Computed values

LiYSn3Te5 (R3m) was studied in HSE06+D3, where its atomic volume equals 29.1 Å³ per atom. Within rev-vdW-DF2, Y3C12Se2 (P-3m1) is found to have an atomic volume of 12.8 Å³ per atom. cubic Laves phase PrNi2 was studied in DFT (r2SCAN), where its atomic volume equals 16.2 Å³ per atom. In experiments on it, the volume is 16.01 Å³/atom (diffraction). ZnGa4Se5 (zinc gallium selenide) (P-3m1) was studied in HSE06+D3, where its atomic volume equals 23.5 Å³ per atom. Within r²SCANh, LaHfTaO6 (lanthanum hafnium tantalum oxide) (Pna2_1) is found to have an atomic volume of 13.3 Å³ per atom. Within r²SCAN+rVV10, K2MgSiTe4 (I-42m) is found to have an atomic volume of 32.2 Å³ per atom. ordered Ge0.9Si0.1 (Cmcm) was studied in DFT (r2SCAN), where its atomic volume equals 22.9 Å³ per atom. Within DFT (r2SCAN), m-lanthanum orthoniobate is found to have an atomic volume of 13.9 Å³ per atom. In experiments on LaNbO4 (C2/c), the volume is 13.85 Å³/atom (diffraction). Cs2PbSi (cesium lead silicide) (I-42d) was studied in DFT (r2SCAN), where its atomic volume equals 43.2 Å³ per atom. Within r²SCAN+rVV10, PtTe (platinum telluride) (P6_3/mmc) is found to have an atomic volume of 21.6 Å³ per atom. Experimentally, it has a volume of 19.93 Å³/atom (diffraction). Within DFT (r2SCAN), AcTaO4 (actinium tantalum oxide) (Pnma) is found to have an atomic volume of 14.2 Å³ per atom. AgGa2AsS2 (P-4m2) was studied in HSEsol, where its atomic volume equals 21.5 Å³ per atom. Ba2AuP (barium gold phosphide) (Cmcm) was studied in r²SCAN+rVV10, where its atomic volume equals 30.1 Å³ per atom. Within r²SCAN+rVV10, Na3W2O7 (P42/mnm) is found to have an atomic volume of 12.0 Å³ per atom. Within DFT (r2SCAN), InNb2O6 (P42/mnm) is found to have an atomic volume of 12.1 Å³ per atom. Within DFT (r2SCAN), BaIr2Be2 intermetallic (Fddd) is found to have an atomic volume of 17.8 Å³ per atom. CsTi3GeBi4 (P6/mmm) was studied in DFT (r2SCAN), where its atomic volume equals 30.5 Å³ per atom. K10Zn4Ge4Se3S14 (I-4m2) was studied in hybrid DFT (HSE06), where its atomic volume equals 27.9 Å³ per atom. CuInSiTe4 (I-4) was studied in DFT (r2SCAN), where its atomic volume equals 30.8 Å³ per atom. Within r²SCANh, Ti2PoO6 (Pnma) is found to have an atomic volume of 11.5 Å³ per atom. CsInSb4 (Pnma) was studied in DFT (r2SCAN), where its atomic volume equals 39.0 Å³ per atom. Tl2InTaSe4 (I-42m) was studied in r²SCAN+rVV10, where its atomic volume equals 30.1 Å³ per atom. Within DFT (r2SCAN), ScMgB4 (scandium magnesium boride) (Cmmm) is found to have an atomic volume of 9.9 Å³ per atom. AlRuSbS2 (Pca2_1) was studied in r²SCAN+rVV10, where its atomic volume equals 18.5 Å³ per atom. SnGe2O6 (P321) was studied in DFT (r2SCAN), where its atomic volume equals 10.1 Å³ per atom. Within DFT (r2SCAN), Ti2AlN (P63/mmc) is found to have an atomic volume of 13.1 Å³ per atom. Within r²SCAN+rVV10, ZnSn4Te5 (P3m1) is found to have an atomic volume of 31.9 Å³ per atom. Within r²SCAN+rVV10, ordered Cs0.5Na0.5GaSb3.5As0.5 (Pmn2_1) is found to have an atomic volume of 31.9 Å³ per atom. Within HSE06+D3, K2Li2BaBi2 intermetallic (R-3m) is found to have an atomic volume of 31.5 Å³ per atom. ordered Ga0.2Al0.8N (R3m) was studied in hybrid DFT (HSE06), where its atomic volume equals 10.6 Å³ per atom. Within PBE0, Ba2Te7O16 (C2) is found to have an atomic volume of 18.6 Å³ per atom. Y4N3Br (P3m1) was studied in r²SCAN+rVV10, where its atomic volume equals 16.9 Å³ per atom.